Experimentally, unstrained ZnTe (zinc blende, F-43m) has a highest zone-centre phonon of 177 cm⁻¹ (single crystal, 300 K, off-resonance Raman). Within DFT-PBE, wurtzite ZnTe (P63mc) (-1% uniaxial strain along [0001]) (remark: without LO-TO splitting) is found to have an ω_max(Γ) of 174 cm-1. HfO8TiZr2 (P-42m) (-2% strain applied along the [001] axis) was studied in DFT (LDA), where its elastic strain energy equals 4.836 meV atom⁻¹ and its applied uniaxial stress (σ > 0 for tension) equals -7.489 GPa. beta-tin Ge (I41/amd) was studied in DFT-r2SCAN, where its DOS near EF (about ±0.2 eV) equals 0.365 states/eV per atom, its Fermi velocity averaged over the Fermi surface equals 13.77 10⁵ m/s and its total-energy difference E − E_P63/mmc equals 350.9 meV atom⁻¹. Within DFT (LDA), O6Sc2SrTi (R3) is found to have a density ρ of 4.507 g cm⁻³, an average nearest-neighbour interatomic distance of 2.020 angstrom, a unit-cell parameter a of 5.361 angstrom, a length of lattice vector c of 14.27 angstrom and an avg. NN distance at the Sr site (6 neighbors) of 2.539 angstrom. Measurements on unstrained O2Zr (tetragonal, P42/nmc) find a band gap of 5.8 eV. Within HSE06@PBE, t-O2Zr (biaxial ε∥ = -3%, (100) plane) is found to have a calculated electronic band gap of 5.9 eV. Within DFT-HSE06, a nanosheet of Mo2S6W (+2.4% equibiaxial in-plane strain) is found to have a calculated electronic band gap of 1.6 eV. AgAl (Cmmm) (external pressure of 10 GPa) was studied in DFT-r2SCAN, where its DOS near EF (about ±0.2 eV) equals 0.232 states/eV per atom and its Fermi velocity averaged over the Fermi surface equals 10.44 10⁵ m/s. MgSO4 (Cmcm) (-2.25% uniaxial strain along [010]) was studied in DFT-PBEsol, where its elastic strain energy equals 2.401 meV atom⁻¹ and its applied uniaxial stress (σ > 0 for tension) equals -2.668 GPa.